C22H18N2O2S4 (P21/c): calculated and measured properties

Volume. Calculations give 10.84 Å³/atom with rVV10, 10.94 Å³/atom with HSE06+D3(BJ), 10.86 Å³/atom with r²SCAN+D3(BJ) and 10.07 Å³/atom with LDA. Measurements give 11.51 Å³/atom (298 K, diffraction).